cubic Laves phase HoRh₂; GGA-PBE; formation energy -0.75 eV per atom
Ge1 Na2 S4 Sr1 [R3c]; GGA-PBE; volume 24.1 Å³ per atom [lab value: volume = 23.15 Å³/atom (296 K, diffraction)]
Nd2 Te3 [Pnma]; B3LYP; formation energy -1.72 eV per atom [lab value: Nd2 Te3 (phase not stated): formation enthalpy = -190 kcal/mol, or -1.65 eV/atom (298 K)]
Ba2 Cu1 O6 Te1 [C2/m]; rVV10; computed band gap 0.75 eV
body-centered cubic Na; PBE0; lattice constant a 4.224 Å [lab value: a = 4.3 Å (298 K)]
β-ThSi₂; rev-vdW-DF2; volume 20.4 Å³ per atom [lab value: volume = 19.35 Å³/atom (diffraction)]
BaSrTi2O6 [Fm-3m]; r2SCAN+rVV10; volume 12.2 Å³ per atom
L10 FePt [P4/mmm]; BEEF-vdW; longitudinal speed of sound 4.53 km/s; transverse speed of sound 2.42 km/s; Debye temperature 327 K [lab value: FePt (L1_0, P4/mmm): Debye temperature = 340 K (correlated Debye model)]